Calculated properties

With LDA, we obtain for VF3 (vanadium trifluoride) in C2/m a maximum site-projected spin moment of 2.036 μB. With HSE, we obtain for YInRu2O7 in Imma (remark: not the ground state) a maximum site-projected spin moment of 1.393 μB. With GGA-PBEsol, we obtain for Ag5RhPt2 in P3m1 (remark: doubtful) a maximum site-projected spin moment of 0.155 μB. Calculations on CuCrO4 (cupric chromate) in Cmcm (uniaxial [100] strain of +1.6%, laterally clamped) with HSE yield a maximum site-projected spin moment of 0.779 μB. Calculations on MgNiSn2O6 in R3 with MS0 yield a maximum site-projected spin moment of 1.717 μB. Calculations on ordered Hf0.75Zr0.25Cu in P4/mmm with GGA-PBEsol (remark: doubtful) yield a maximum site-projected spin moment of 0.183 μB. Calculations on Ni3O8 in R-3 with HSE yield a maximum site-projected spin moment of 1.472 μB. With GGA-PBEsol, we obtain for Sr3Cr2O8 in R-3m (remark: doubtful: differences from other cells or methods may come from unequal k-meshes, smearings or other settings) a maximum site-projected spin moment of 0.719 μB. With rev-vdW-DF2, we obtain for Cr2SSe2 in R-3m a maximum site-projected spin moment of 2.942 μB. Calculations on CsRbMnCl4Br2 in I-4m2 with TASK yield a maximum site-projected spin moment of 3.406 μB. With HSE, we obtain for CrGeO4 in P-421m a maximum site-projected spin moment of 2.097 μB. Calculations on CsYMnCl6 in P-31c with HSE yield a maximum site-projected spin moment of 4.585 μB and a ΔE relative to the P312 configuration of -0.053 meV per atom. Calculations on rhodochrosite (manganous carbonate) (uniaxial [0001] strain of +2%, laterally clamped) with mBJ yield a maximum site-projected spin moment of 4.606 μB. Experiment gives unstrained MnCO3 (calcite, R-3c) an ordered moment of 5 μB (for Mn). With GGA-PBEsol, we obtain for SrMnIn3 in Pm-3m (uniaxial [001] strain of +2%) a maximum site-projected spin moment of 2.396 μB, a ΔE vs. the undeformed cell of 4.173 meV per atom and a uniaxial stress σ (positive in tension) of 2.631 GPa. Calculations on CrRh2Se4 in C2/m (moments aligned in the same direction) with HSE yield a maximum site-projected spin moment of 3.376 μB. Calculations on CuC4N6 in P42/mnm with DD-RSH-CAM yield a maximum site-projected spin moment of 0.867 μB. Experiment gives CuC4N6 (Pnnm) an ordered moment of 1.05 μB (powder, for Cu). Calculations on GdF3 (gadolinium(III) fluoride) in P63/mmc with PBEsol+U+SOC yield a maximum site-projected spin moment of 6.806 μB and a maximum on-site orbital magnetic moment (absolute value) of 0.008 μB. With HSE, we obtain for NaLi2CrF6 in R-3 a maximum site-projected spin moment of 2.863 μB. With LDA, we obtain for CsScMnI6 in P312 (-1.5% (0001) biaxial strain) a maximum site-projected spin moment of 4.505 μB. Calculations on NdOAt in P4/nmm with MS0 yield a maximum site-projected spin moment of 2.574 μB. With r²SCAN, we obtain for H6VO3F3 in R3m a maximum site-projected spin moment of 1.864 μB and a median photon energy hν for optical transitions of 12.90 eV. With r²SCAN, we obtain for CaCr2O5 in P21/m (remark: not the ground state; doubtful: this method may have relaxed the cell to another structure than the given one) a maximum site-projected spin moment of 1.888 μB. Calculations on KRbNaHoF6 in P4/nmm with GGA-PBEsol yield a maximum site-projected spin moment of 3.848 μB and a ΔE relative to the F-43m configuration of 50.48 meV per atom. With r²SCAN, we obtain for CdCoF5 in Immm (FM state) a maximum site-projected spin moment of 3.264 μB. Calculations on LiBa2Fe2N3 in C2/c with LDA yield a maximum site-projected spin moment of 2.303 μB. Calculations on U3O8 (uranium(V,VI) oxide) in Cmmm (+2.25% (010) biaxial strain) with HISS yield a maximum site-projected spin moment of 0.858 μB. With HSE, we obtain for Y2MnZrS6 in R3 a maximum site-projected spin moment of 4.509 μB. With HSE, we obtain for NdMgPO in R-3m (+0.8% (11-20) biaxial strain) a maximum site-projected spin moment of 2.823 μB. With HSE, we obtain for CrTiF5 in Immm a maximum site-projected spin moment of 3.329 μB. With r²SCAN, we obtain for Ag2MnF6 in C2/m a maximum site-projected spin moment of 2.637 μB. With r²SCAN, we obtain for Sr2UNiO6 in Fm-3m a maximum site-projected spin moment of 1.591 μB. Calculations on MgMnF6 in Fm-3m (++−− spin pattern) with r²SCAN yield a maximum site-projected spin moment of 2.401 μB and an energy relative to the ferromagnetically initialized state of -1.677 meV per Mn atom.